compound & symmetry & system & method & result & measured \\
\hline
Heusler TiCo2Al & Fm-3m & - & r2SCAN meta-GGA & density of states within about 0.4 eV of the Fermi level 0.347 states/eV per atom; largest spin moment on one atom 0.818 μB & ordered moment = 0.35 μB (for Co) \\
rhombohedral ScInTe$_{2}$ & No. 160 & neutral hydrogen in an interstitial position, 28-atom cell & r2SCAN meta-GGA & density of states within about 0.4 eV of the Fermi level 0.111 states/eV per atom & - \\
orthorhombic Ca$_{8}$Pt$_{16}$Al$_{11}$GaSi$_{4}$ & No. 44 & - & rev-vdW-DF2 & density of states within about 0.4 eV of the Fermi level 0.483 states/eV per atom & - \\
orthorhombic WMo$_{3}$Cu$_{2}$Al$_{10}$ & No. 65 & neutral vacancy on the copper sublattice, 32-atom cell & r²SCAN+SOC & density of states within about 0.4 eV of the Fermi level 0.153 states/eV per atom & - \\
CaFePN & P4/nmm & Cd substituting for Ca, 1 in 8 & optB88-vdW & density of states within about 0.4 eV of the Fermi level 0.370 states/eV per atom & - \\
hexagonal ScTiPt & No. 189 & - & r²SCAN+D3(BJ) & density of states within about 0.4 eV of the Fermi level 0.774 states/eV per atom & - \\
tetragonal Y$_{3}$Pd$_{2}$Zn & No. 123 & - & SCAN+rVV10 & density of states within about 0.4 eV of the Fermi level 0.627 states/eV per atom & - \\
RuCo3 & P-6m2 & neutral Ru-on-Co antisite (next to 9 Co and 3 Ru), 36-atom cell & r²SCAN+rVV10 & density of states within about 0.4 eV of the Fermi level 0.987 states/eV per atom; spin polarisation near the Fermi level -28.28 %; net spin moment of the cell 45.48 μB; largest spin moment on one atom 1.938 μB & - \\